Ni6SiGe (R-3m), 2 + 2 superlattice by GGA-PBEsol -> average volume per atom 10.7 A^3/atom
rock-salt potassium chloride by r2SCAN meta-GGA -> average volume per atom 31.2 A^3/atom; vs observed: volume = 31.15 Å³/atom (diffraction)
Rh2PtTi2Al2 (R3m, No. 160), superlattice with 1/1 periodicity by PET-OMat-S (machine-learned potential) -> average volume per atom 15.8 A^3/atom
Co4ZrTiSi4 (P4/mmm, No. 123), superlattice with 1/1 periodicity by r2SCAN meta-GGA -> average volume per atom 12.9 A^3/atom